DFT results

Within r2SCAN, Hf2MoPd (P4/mmm) is found to have a formation energy per atom of -0.46 eV per atom. CsIn4I5 (I4/m) was studied in SG4, where its hole eff. mass (directional harmonic avg.) equals 0.699 m_e. Cd2Zn3S2Te3 (R3m) was studied in N12 (remark: doubtful: the gap is so narrow that the bands may be inverted), where its hole eff. mass (directional harmonic avg.) equals 0.218 m_e. ScIn2N3 (P3m1) (+1% biaxial strain in the (0001) plane) was studied in PBEsol on HSE06 bands with spin–orbit coupling, where its directionally averaged electron mobility at room temperature equals 1301 cm² V⁻¹ s⁻¹, its 300 K electron mobility averaged within the strain plane equals 1458 cm² V⁻¹ s⁻¹, its out-of-plane component of the electron mobility μn under in-plane strain (300 K) equals 987.2 cm² V⁻¹ s⁻¹, its hole mobility at room temperature averaged over x, y and z equals 34.25 cm² V⁻¹ s⁻¹, its hole mobility at room temperature averaged over directions in the strained plane equals 49.51 cm² V⁻¹ s⁻¹ and its p-type carrier mobility at room temperature, perpendicular to the plane of applied strain equals 3.748 cm² V⁻¹ s⁻¹. Within PBEsol, ScIr2Ga2 (I4/mmm) is found to have a density of states N(E) averaged over approximately EF ± 0.2 eV of 0.532 states/eV per atom, a Voigt–Reuss–Hill shear modulus of 31.34 GPa, a Hill Young's modulus EH of 88.22 GPa, a C11 of 185.2 GPa, a C12 of 145.9 GPa and a C13 of 134.3 GPa. Within PBEsol, AuCuInGaSe4 (I-4) is found to have a ρ of 6.558 g/cm3, a mean nearest-neighbour (NN) spacing of 2.445 Å, a unit-cell parameter a of 5.810 Å, a lattice parameter c of 11.41 Å and an avg. distance from Se to its 4 NNs of 2.505 Å. Within LDA, L12 ZrAl3 (Pm-3m) (at 6 GPa) is found to have a density of states N(E) averaged over approximately EF ± 0.2 eV of 0.431 states/eV per atom and a mean Fermi velocity ⟨vF⟩ of 7.372 10⁵ m/s. CrCuAl (P4/nmm) was studied in AM05, where its cell volume per atom equals 12.1 Å³ per atom. Within rev-vdW-DF2, Co3Al (Fm-3m) (remark: without LO-TO splitting) is found to have a highest optical phonon frequency at Γ of 353 cm^-1. Within PBEsol, YHfNi (P4/nmm) is found to have a formation energy per atom of -0.32 eV per atom. Within HSE06+BSE, Al2SSe2 (Cc) (with the lattice vectors of Ga2SSe2) is found to have a RI at 589 nm (incl. excitons) of 2.547. Pt6SnPb5 (R32) was studied in HSE06, where its cell volume per atom equals 21.7 Å³ per atom. HgMg3Te4 (Amm2) (under uniaxial strain of -1% in the [001] direction) was studied in CAM-B3LYP, where its computed direct band gap equals 4.214 eV. MgSc2GeO6 (R-3) was studied in PBEsol, where its C13 equals 61.08 GPa, its C33 equals 225.9 GPa, its C44 equals 71.02 GPa, its polycrystalline Poisson's ratio ν (Hill average) equals 0.257, its aggregate compressional wave velocity VP equals 7.576 km/s and its vt (polycrystal) equals 4.332 km/s. TiCu2Al (Fm-3m) (-3% uniaxial strain along [110]) was studied in HISS, where its computed band gap equals 0.00 eV. Within SevenNet-0+D3(BJ) (machine-learned potential), zinc gallate spinel (under uniaxial strain of +3% in the [110] direction) is found to have a cell volume per atom of 10.7 Å³ per atom. rock-salt TiN (Fm-3m) (+1% biaxial strain in the (111) plane) was studied in r2SCAN, where its cell volume per atom equals 9.6 Å³ per atom. Experiment gives unstrained TiN (Fm-3m) a volume of 9.49 Å³/atom (diffraction). AgTaO3 (C2/m) (+1.6% biaxial strain in the (010) plane, other dimensions held) was studied in HSE06, where its computed direct band gap equals 3.213 eV. In3GaSb2As2 (P3m1) was studied in PBEsol, where its softest optical mode frequency at q = 0 (negative if unstable) equals 26.09 cm^-1, its κl,avg (300 K) equals 5.070 W m⁻¹ K⁻¹, its lattice contribution to the thermal conductivity normal to the c axis at room temperature equals 5.501 W m⁻¹ K⁻¹, its c-axis κ_lat at room temperature equals 4.207 W m⁻¹ K⁻¹ and its directionally averaged lattice thermal conductivity at room temperature without isotope scattering equals 5.085 W m⁻¹ K⁻¹. LaInOSe2 (Aem2) was studied in r2SCAN, where its formation energy per atom equals -2.07 eV per atom. Zr2Co2Ag (Immm) (+1.5% biaxial strain in the (001) plane) was studied in HSEsol, where its net magnetic moment μ equals 0.24 Bohr magnetons per atom. Within r2SCAN, Hf3Si2 (P4/mbm) (-1% biaxial strain in the (110) plane) (remark: without LO-TO splitting) is found to have a highest optical phonon frequency at Γ of 429 cm^-1. Al4CN2O (I-42m) was studied in BLYP, where its cell volume per atom equals 11.3 Å³ per atom. Within r2SCAN, BaRuF6 (R-3m) is found to have a cell volume per atom of 14.6 Å³ per atom. Within LDA, WMoS3Se (P3m1) (+3.6% uniaxial strain along [0001]) is found to have an energy relative to the unstrained structure of 2.434 meV atom⁻¹ and a stress along the uniaxial loading direction (positive for tension) of 1.344 GPa. Within MACE-MPA-0 (machine-learned potential), HfZrMoNi (P4mm) is found to have a Voigt–Reuss–Hill shear modulus of 55.05 GPa, a Hill Young's modulus EH of 146.1 GPa, a C11 of 245.8 GPa, a C12 of 104.2 GPa, a C13 of 85.67 GPa and a C33 of 227.0 GPa. SiGe (Amm2) was studied in r2SCAN, where its cell volume per atom equals 21.4 Å³ per atom. Zr2HfS2Se4 (P3m1) was studied in TASK, where its computed band gap equals 1.07 eV. TiRh (Cmmm) was studied in TPSS, where its cell volume per atom equals 14.7 Å³ per atom. In experiments on TiRh (P4/mmm), the volume is 14.95 Å³/atom (diffraction). Zr4Se3S5 (Cm) (with the lattice vectors of Nb4Se3S5) was studied in rVV10, where its density of states N(E) averaged over approximately EF ± 0.4 eV equals 0.197 states/eV per atom. MgZn4S3Se2 (R3m) was studied in DD-r2SCANH, where its computed band gap equals 3.18 eV. calcium trisulfide (CaS3) (Aea2) was studied in PET-OMAD-S (machine-learned potential), where its softest optical mode frequency at q = 0 (negative if unstable) equals -41.26 cm^-1.